Calculated properties

| crystal | symmetry | system | functional | result | lab value |
|---|---|---|---|---|---|
| SnGeO4 | I-4m2, No. 119 | uniaxially strained by -1.2% along [001] | PBE+D3(BJ) | cell volume per atom 12.6 A^3/atom | - |
| barium zirconium hafnium oxide Ba2ZrHfO6 | P4/mmm, No. 123 | at the lattice parameters of Ba2ZrTiO6 | HSE06 | theoretical band gap Eg 4.93 eV | - |
| HCoS2 | Cmcm, No. 63 | - | PET-OMat-S (machine-learned potential) | formation energy per atom -0.24 eV per atom | - |
| LiSc intermetallic | Pm-3m, No. 221 | - | PET-MAD-S 1.6 (machine-learned potential) | cell volume per atom 21.2 A^3/atom | - |
| Al4P3Sb | Cm, No. 8 | - | PBEsol | lowest ω_opt(Γ) (< 0 if imaginary) 64.45 1/cm | - |
| Ru2GeSi | P21 | +1.5% biaxial strain in the (001) plane | PET-OMat-S (machine-learned potential) | lowest ω_opt(Γ) (< 0 if imaginary) 117.7 1/cm | - |
| titanium orthosilicate (TiSiO4) | F-43m, No. 216 | - | HSE06+D3(BJ) | theoretical band gap Eg 5.88 eV | - |
| hcp Co | P63/mmc | +2% uniaxial strain along [0001] | LDA | total magnetic moment per atom 1.54 Bohr magnetons per atom | unstrained Co (P63/mmc): saturation moment per atom 1.7 μB (bulk) |
| Si4Ge3C | P-43m, No. 215 | biaxial ε∥ = +3%, (111) plane | PBE | DOS within ~0.2 eV of EF 0.066 states/eV per atom | - |
| AgPb3 | Pm-3m | - | MACE-MPA-0 (machine-learned potential) | Hill-averaged shear modulus GH 8.18 GPa; aggregate Young's modulus Y (VRH) 23.01 GPa; c11 48.06 GPa; c12 37.47 GPa; c44 10.95 GPa; Voigt-Reuss-Hill Poisson ratio ν_VRH 0.406 | - |
| rock-salt stannous sulfide | - | - | PET-MAD-S 1.6 (machine-learned potential) | formation energy per atom -0.43 eV per atom | SnS (Pnma): formation enthalpy -100 kJ/mol, or -0.52 eV per atom |
| ZrSnS2Se2 | P3m1 | +2% uniaxial strain along [1-100], other dimensions held | LDA | E_strained − E_unstrained 3.650 meV per atom; σ (uniaxial, tension positive) 2.527 GPa | - |